Within WC, silicon carbide (SiC) (#187) (remark: doubtful: it includes the strain energy of another functional's geometry) is found to have a relative energy E_rel vs. the P63mc (form 1) polymorph of 1272 meV/atom.
In the lab, SbK3 (Fm-3m) shows a volume of 38.29 Å³/atom (diffraction). Within SevenNet-l3i5 (machine-learned potential), cubic SbK3 is found to have a volume of 39 Å³ per atom.
Within DFT-r2SCAN, the indium aluminum antimonide InAl2Sb3 (#119) (keeping the GaAl2Sb3 lattice) is found to have an average nearest-neighbour interatomic distance of 2.650 angstrom and an average distance from the In site to its 4 nearest neighbors of 2.752 angstrom.
Within PET-OMat-S (machine-learned potential), the scandium iron carbide Sc2Fe17C3 (#166) is found to have a volume of 12 Å³ per atom.